Computed values

1. CoC2N2S2 [C2/m], neutral antisite carbon on the cobalt sublattice, 28-atom supercell: rev-vdW-DF2 (remark: doubtful) computed widest gap in the density of states around E_F 0.256 eV, computed energy gap between occupied and unoccupied states 0.256 eV; vs experiment: undoped CoC2N2S2 (C2/m): band gap 3.2 eV (powder, diffuse reflectance)
2. WMoS4 [P-6m2], Sb substituting for Mo, under +2% of biaxial strain in the (0001) plane, 1 in 4: PBE+D3(BJ) (remark: doubtful) computed widest gap in the density of states around E_F 0.328 eV; vs experiment: undoped WMoS4 (alloy, P63/mmc): band gap 1.4 eV (photoluminescence at ambient conditions)